formula	space group	system	experimental value	functional	remark	result
CoMnFeS4	Imma	-	-	MACE-MPA-0 (machine-learned potential)	not the ground state	E_form -0.5 eV per atom
cubic Mn4 Re12 Ru12 Ti1	I-43m	-	-	DFT (PBE)	-	magnetic moment per atom 0.0 Bohr magnetons per atom
monoclinic Al2 Ge1 O7 Si1	Cm	-	-	r2SCAN+D3(BJ)-ATM	doubtful	hole effective mass (harmonic mean over directions) 1.915 mₑ
Pt1 S6 Ti1 Zr1	-	two-dimensional (2D) nanosheet	-	GFN1-xTB (tight binding)	-	hole effective mass (harmonic mean over directions) 0.678 mₑ
trigonal S3 Se3 Sn2 Ti1	P3m1	-2.4% biaxial strain in the (0001) plane, other dimensions held	-	r2SCAN+D3(BJ)	-	density of states within about 0.2 eV of the Fermi energy 0.074 states/eV per atom; E_strain 14.40 meV/atom; average in-plane normal stress (+ tensile, − compressive) -4.228 GPa
orthorhombic Hf2 O6 Pb1 Sr1	Pmm2	-	-	PBE0@PBE	-	theoretical electronic band gap 5.5 eV
monoclinic Pb3 S2 Se2 Zn1	Cm	-	-	MACE-MPA-0 (machine-learned potential)	-	Hill shear modulus 5.02 GPa; Young's modulus E in the Hill approximation 13.79 GPa; Poisson's ratio (Voigt–Reuss–Hill average) 0.372; speed of sound (longitudinal, polycrystalline) 2.075 km/s; transverse elastic wave velocity in the polycrystal 0.937 km/s; elastic Debye temperature θD 98.10 K
monoclinic Bi2 Sc2 Se3 Te3	Cm	at 3 GPa	-	MACE-MPA-0+D3(BJ) (machine-learned potential)	-	cell volume per atom 25 Å^3/atom
rhombohedral N1 O1 Zr2	R-3m	at 2.5 GPa	-	DFT (PBEsol)	-	density of states within about 0.2 eV of the Fermi energy 0.386 states/eV per atom; average Fermi velocity 7.394 10⁵ m/s
trigonal Ge1 Mg4 O8 Si1	P3m1	-	-	LAK	doubtful: it includes the strain energy of another functional's geometry	E_form -2.8 eV per atom
h-BN	P63/mmc	+1% biaxial strain in the (0001) plane	BN (hexagonal (h-BN), P63/mmc): smallest direct gap = 6.4 eV (film, 300 K, photocurrent spectroscopy)	DFT-LDA	-	theoretical lowest direct band-gap energy E_dir 3.388 eV
monoclinic ordered In0.5Al0.5Sb	Cm	-0.5% biaxial strain in the (100) plane	-	PET-OMat-S (machine-learned potential)	-	cell volume per atom 26 Å^3/atom